Calculated properties

MACE-MPA-0 (machine-learned potential) gives a 2D form of CrCoCl₆ (+2% uniaxial strain along a shortest lattice vector) a strain energy Es of 0.630 meV atom⁻¹ and a 2D uniaxial stress σ (positive in tension) of 0.338 N/m.

PBEsol gives NbMo2ReS8 in P-6m2 (-2.25% biaxial strain in the (0001) plane) a net magnetization of 0.00 μ_B/atom.

PBEsol predicts that Sn3Ge3Si2 in Pmm2 (remark: doubtful) has a G_Hill of 34.05 GPa, a Young's modulus (Voigt–Reuss–Hill average) of 85.79 GPa, a Poisson's ratio (Voigt–Reuss–Hill average) of 0.260, a theoretical Vickers hardness (Hv, empirical model) of 5.142 GPa, a polycrystalline longitudinal elastic wave velocity vl of 4.592 km/s and a polycrystalline transverse sound velocity of 2.616 km/s.

HSE06 gives chalcopyrite TlCuSe₂ (-1.5% biaxial strain in the (110) plane) a computed E_gap of 0.17 eV.

LDA gives Sn₂SSe₂Te in P3m1 a computed E_gap of 0.00 eV.

PBEsol+D3 gives Zn₆SeS₂Te₃ in P31m a volume of 23.9 Å³ per atom.

PET-MAD-S 1.6 (machine-learned potential) gives copper aluminum ditelluride (CuAlTe₂) in R3m a lowest optical-branch frequency at the BZ center (negative for an imaginary mode) of 46.77 cm⁻¹.

GW (G0W0 from LDA) gives PTO (PbTiO₃) in Amm2 a computed E_gap of 3.36 eV.

PBE0@PBE gives α-tin monoselenide in Pnma a computed E_gap of 1.58 eV. In the lab, it shows a band gap of 0.86 eV (Pnma, 300 K, indirect).

HSE06@PBE predicts that 2H-MoTe2 in P63/mmc (-2% biaxial strain in the (0001) plane) has a computed E_gap of 1.04 eV. In the lab, unstrained MoTe2 (P63/mmc) shows a band gap of 1.0 eV (indirect, bulk).

vdW-DF gives VNaO₂ in C2/m a computed E_gap of 0.00 eV.

PBE+D3(BJ) predicts that Ga₂TeSe in P6₃mc (+1.5% biaxial strain in the (0001) plane) has a lowest optical-branch frequency at the BZ center (negative for an imaginary mode) of 22.00 cm⁻¹.

MS2 gives Mg2TiGeO6 in R3 a computed smallest valence-to-conduction band gap at the same k-point of 3.722 eV.

LDA gives LaGeGa in I-4m2 (on the lattice of LaGeSi) a density of electronic states g(E) within roughly 0.2 eV on either side of the Fermi level of 0.351 states/eV per atom.

r2SCAN gives AlFe₂B₂ MAB phase a net magnetization of 0.59 μ_B/atom. Experiment gives AlFe2B2 (Cmmm) a saturation moment per atom of 0.5 μB (orthorhombic AlFe2B2 type, powder, SQUID magnetometry).

PBE predicts that Ti3B2Si in P63/mmc has an a-axis lattice constant of 3.148 Å, a unit-cell edge length c of 18.41 Å, a density of 4.063 g/cm3, a mean NN distance of 2.299 Å, a minimum distance from Si to its nearest neighbors of 2.704 Å and a maximum distance from Si to its first-shell neighbors of 2.704 Å.

PBE+D3(BJ) predicts that NiAs-type MoN in P63/mmc has a density of electronic states g(E) within roughly 0.2 eV on either side of the Fermi level of 0.473 states/eV per atom and a mean Fermi speed of 6.875 10⁵ m/s.

MACE-MPA-0 (machine-learned potential) predicts that In₅AlAs₆ in Cm (-1% uniaxial strain along [010]) has a strain energy Es of 0.566 meV atom⁻¹ and a uniaxial stress (+ tensile, − compressive) of -0.638 GPa.

revPBE predicts that Nb₃TaP₄ in Imm2 has a density of electronic states g(E) within roughly 0.2 eV on either side of the Fermi level of 0.228 states/eV per atom.

SevenNet-l3i5 (machine-learned potential) predicts that copper antimony diselenide (CuSbSe₂) in R3m has a volume of 26.9 Å³ per atom.

LDA predicts that a 2D form of niobium diselenide (NbSe₂) (+1.5% biaxial strain in its plane) has a density of electronic states g(E) within roughly 0.2 eV on either side of the Fermi level of 0.887 states/eV per atom, a strain energy Es of 5.771 meV atom⁻¹ and a mean in-plane 2D stress (positive = tensile) of 1.888 N/m.

PBE+U predicts that MnNaRb₂F₆ in I4/mmm has a largest atomic spin magnetic moment of 3.810 μ_B.

GW (G0W0 from PBE) predicts that Ge₃Si₅ in Cmm2 (at 6 GPa) has a computed smallest valence-to-conduction band gap at the same k-point of 0.709 eV.

r2SCAN gives Al₂Ga₂CdMgO₈ in Imm2 (-2% uniaxial strain along [100]) an a-axis lattice constant of 5.741 Å, a lattice constant b of 5.974 Å, a unit-cell edge length c of 8.494 Å, a density of 5.223 g/cm3, a mean NN distance of 1.947 Å and a minimum distance from O to its nearest neighbors of 1.900 Å.

PBE gives Zr3Cu in Pm-3m a computed E_gap of 0.00 eV.

MACE-MPA-0 (machine-learned potential) gives strontium stannate (SrSnO₃) in P4/mbm (+1.6% biaxial strain in the (001) plane) a strain energy Es of 5.281 meV atom⁻¹ and an avg. in-plane stress (+ = tension) of 3.772 GPa.

PBEsol gives hexagonal close-packed magnesium a density of electronic states g(E) within roughly 0.2 eV on either side of the Fermi level of 0.376 states/eV per atom, a mean Fermi speed of 9.941 10⁵ m/s, a direction-averaged Drude plasma frequency of 7.724 eV, an in-plane Drude plasma frequency of 7.519 eV, a c-axis Drude plasma frequency of 8.118 eV and a product of resistivity and electron mean free path, averaged over directions of 9.504 10⁻¹⁶ Ω m².

PBEsol gives Pb2TeS in P4/mmm (remark: without LO-TO splitting) an ω_max(Γ) of 96 cm⁻¹.

PBEsol gives Y₂Se₂Te in I4̄m2 a formation energy from the elements of -1.48 eV per atom.

PBE+U predicts that Mo₂VCsO₈ in P3̄m1 has a net magnetization of 0.17 μ_B/atom.

PET-OMat-S (machine-learned potential) predicts that Sn₃AlV₁₂ in Pmmm (+2.25% biaxial strain in the (100) plane) has a volume of 15.3 Å³ per atom.

LDA gives T2-MgAl2C2 in P-3m1 (-0.8% biaxial strain in the (11-20) plane) a me* of 0.37 m0.